DFT results

## RhAsI (No. 156), nanosheet, 2 layers
PBE+D3(BJ) results
DOS near E_F (about ±0.2 eV): 0.585 states/eV per atom

## rock-salt LaSe (Fm-3m), (110) surface, 10.6 Å film
rev-vdW-DF2 results
calculated E_gap: 0.0 eV
experimental value: bulk LaSe (NaCl type, Fm-3m): band gap 0 eV (a metal, no gap)

## (11-20)-oriented Al2GaIn2As5 surface (No. 160), 6.2 Å film
PBEsol results
surface energy σ: 0.7 J m⁻²

## SeS (No. 5)
MACE-MPA-0+D3(BJ) (machine-learned potential) results
remark: doubtful: it relaxed to a cell whose proportions differ from the given one's by over 8%
Debye temperature from elastic wave velocities: 152.8 K

## Cu4WTi3 (No. 107)
PET-MAD-S 1.6 (machine-learned potential) results
cell volume per atom: 14 Å³ per atom

## Au (Im-3m), (110) surface, 9.2 Å film
PBE results
workfunction: 5.1 eV
experimental value: Au (fcc, Fm-3m): work function 5.37 eV ((110) face)

## rock-salt GeTe
RPBE results
cell volume per atom: 28 Å³ per atom
experimental value: volume 27.16 Å³/atom (diffraction)

## (0001)-oriented phenacite-type Ge3N4 surface, 6.2 Å film
PBE results
mean nearest-neighbor separation: 1.797 angstrom
separation of the film's two opposite outermost atomic planes: 5.287 angstrom
shortest interatomic distance: 1.744 angstrom

## LiNaSe (No. 216)
PBE results
cell volume per atom: 23 Å³ per atom

## (100)-oriented TiHfSr2O6 surface (No. 87), 5.6 Å film
PBEsol results
ionization potential: 5.4 eV

## TiAl (Pmmm), (110) surface, 7.1 Å film
AM05 results
remark: doubtful: it includes the strain energy of another functional's geometry
surface energy σ: 1.7 J m⁻²

## Mg2CdZnO4 (P1), neutral O vacancy (site 6 of 8), 32-atom cell
PBE results
average outward breathing displacement of the defect's nearest neighbours: 0.051 angstrom
maximum host-atom displacement: 0.636 angstrom